DFT results

VTa5Pt2 (space group P-4m2) by LAK → DOS within ~0.2 eV of EF 0.703 states/eV per atom, spin polarisation near the Fermi level 0.98 %, maximum local spin moment 1.397 μ_B
Sr2Au (space group Pnnm), (010) plane strained biaxially by +2.4%, remaining dimensions unchanged by HSE06 → DOS within ~0.2 eV of EF 0.557 states/eV per atom, ΔE vs. the undeformed cell 6.209 meV atom⁻¹, average of the two in-plane principal stresses (tension taken as positive) 0.939 GPa
WV3N4 (space group Cmm2) by HSE06 → DOS within ~0.2 eV of EF 0.186 states/eV per atom
CaCo2SiGa (space group I4mm) by LDA → DOS within ~0.2 eV of EF 0.545 states/eV per atom
Pd3In (space group Pm-3m), (111) biaxial strain, ε = -0.75% by PBEsol → DOS within ~0.2 eV of EF 0.820 states/eV per atom, average electron speed at the Fermi level 3.530 10⁵ m/s, ΔE vs. the undeformed cell 1.637 meV atom⁻¹, average of the two in-plane principal stresses (tension taken as positive) -2.288 GPa
Sr2Ag2Al (space group Immm) by r2SCAN → DOS within ~0.2 eV of EF 0.508 states/eV per atom, Drude ħω_p (rms average over x, y and z) 3.791 eV, direction-averaged ρλ 20.75 10⁻¹⁶ Ω m²
rock-salt hafnium mononitride (space group Fm-3m), +0.8% axial strain in the [111] direction by r2SCAN+SOC → DOS within ~0.2 eV of EF 0.291 states/eV per atom, average electron speed at the Fermi level 11.01 10⁵ m/s, Drude ħω_p (rms average over x, y and z) 9.159 eV, ωp (basal plane) 9.165 eV, unscreened plasma frequency along c 9.147 eV, direction-averaged ρλ 6.789 10⁻¹⁶ Ω m² [experiment: HfN (Fm-3m): plasma energy = 8.09 eV (film, 295 K, Drude-Lorentz fit to published optical spectra), plasma energy = 7.3 eV (film, 295 K, Drude-Lorentz fit to published optical spectra)]
FeIr4 (space group R-3m) by LDA → DOS within ~0.2 eV of EF 1.103 states/eV per atom, spin polarisation near the Fermi level 5.68 %, maximum local spin moment 1.864 μ_B
half-Heusler CoNbSb, keeping the CoZnSb lattice by PBEsol+SOC → DOS within ~0.2 eV of EF 1.451 states/eV per atom, maximum local spin moment 0.001 μ_B
AlZr (space group P4/nmm), keeping the MgZr lattice by PBEsol+SOC → DOS within ~0.2 eV of EF 0.899 states/eV per atom, average electron speed at the Fermi level 2.868 10⁵ m/s
Sr2Mg2PdPtSi4 (space group C222), +0.75% biaxial strain in the (100) plane by r2SCAN+SOC → DOS within ~0.2 eV of EF 0.307 states/eV per atom, ΔE vs. the undeformed cell 1.184 meV atom⁻¹, average of the two in-plane principal stresses (tension taken as positive) 1.291 GPa
AgPd5Al4 (space group P4/mmm) by vdW-DF3-opt1 → DOS within ~0.2 eV of EF 0.322 states/eV per atom
BaPdZn2 (space group R-3m), (0001) biaxial strain, ε = +3.6% by r2SCAN+SOC → DOS within ~0.2 eV of EF 0.507 states/eV per atom, average electron speed at the Fermi level 5.606 10⁵ m/s, ΔE vs. the undeformed cell 26.45 meV atom⁻¹, average of the two in-plane principal stresses (tension taken as positive) 4.657 GPa
Ta3Mo4 (space group R-3m) by LDA → DOS within ~0.2 eV of EF 0.485 states/eV per atom
Be2Pb3S3Se2 (space group R-3m) by HISS → DOS within ~0.2 eV of EF 0.044 states/eV per atom
SrLaAuGa (space group F-43m) by HSE06 → DOS within ~0.2 eV of EF 0.664 states/eV per atom, average electron speed at the Fermi level 5.009 10⁵ m/s, modulus of rigidity (Hill average) 21.60 GPa, Young's modulus E in the Hill approximation 56.44 GPa, second-order elastic constant C11 68.08 GPa, second-order elastic constant C12 38.78 GPa
Sc2MoAl5 (space group I4mm) by LDA → DOS within ~0.2 eV of EF 0.483 states/eV per atom
NbMnIrNi (space group Pmmm) by optB86b-vdW → DOS within ~0.2 eV of EF 0.863 states/eV per atom, average electron speed at the Fermi level 3.242 10⁵ m/s, spin polarisation near the Fermi level -17.67 %, maximum local spin moment 2.531 μ_B
MgLuZn (space group P-62m) by r2SCAN-L → DOS within ~0.2 eV of EF 0.621 states/eV per atom
ZrRuCu2 (space group P4/mmm) by r2SCAN → DOS within ~0.2 eV of EF 0.201 states/eV per atom, average electron speed at the Fermi level 4.478 10⁵ m/s, Drude ħω_p (rms average over x, y and z) 2.961 eV, ωp (basal plane) 3.069 eV, unscreened plasma frequency along c 2.732 eV, direction-averaged ρλ 32.84 10⁻¹⁶ Ω m²
YAg (space group Cmcm) by AM05 → DOS within ~0.2 eV of EF 0.920 states/eV per atom, average electron speed at the Fermi level 2.766 10⁵ m/s
BaYIn2 (space group P4/mmm) by AM05 → DOS within ~0.2 eV of EF 0.714 states/eV per atom, average electron speed at the Fermi level 4.222 10⁵ m/s
Ti2InN (space group P63/mmc) by optB88-vdW → DOS within ~0.2 eV of EF 0.569 states/eV per atom
SnSiC (space group P-3m1) by r2SCAN → DOS within ~0.2 eV of EF 0.077 states/eV per atom, modulus of rigidity (Hill average) 64.55 GPa, Young's modulus E in the Hill approximation 159.6 GPa, second-order elastic constant C11 202.4 GPa, second-order elastic constant C12 43.76 GPa, second-order elastic constant C13 42.15 GPa